WCu2Al [P4/mmm] / TM / cell volume per atom: 13.0 Å³ per atom
BaMgIn3 [I-4m2], (001) biaxial strain, ε = +1% / r2SCAN+D3(BJ)-ATM+SOC / cell volume per atom: 29.4 Å³ per atom
TiAl3-type Pd3In [I4/mmm], -1% biaxial strain in the (110) plane / PBEsol / cell volume per atom: 15.5 Å³ per atom
SrSn4Se5 [Immm] / vdW-DF2 / cell volume per atom: 31.6 Å³ per atom
La2O3 (lanthanum oxide) [Pbcn] / PET-OMAD-S (machine-learned potential) / cell volume per atom: 17.2 Å³ per atom; vs measured: La2O3 (Ia-3): volume 18.62 Å³/atom (diffraction)
HgPbSe2 [Pmc21] / r2SCAN / cell volume per atom: 33.5 Å³ per atom
TiCoBi [F-43m] / TPSSh / cell volume per atom: 17.6 Å³ per atom
Ba4H4At3Cl [I4mm] / r2SCAN+SOC / cell volume per atom: 30.1 Å³ per atom
SrPbCu2Sb2 [P-3m1] / PET-OMat-S (machine-learned potential) / cell volume per atom: 25.8 Å³ per atom
Mn2B (dimanganese boride) [I4/mcm] / r2SCAN / cell volume per atom: 8.6 Å³ per atom; vs measured: volume 9.29 Å³/atom (diffraction)
Ge4TeSSe6 [P3m1] / r2SCAN+rVV10 / cell volume per atom: 23.3 Å³ per atom
Ga3Al2AsSb4 [Imm2], +1.5% [010] uniaxial strain / r2SCAN / cell volume per atom: 28.0 Å³ per atom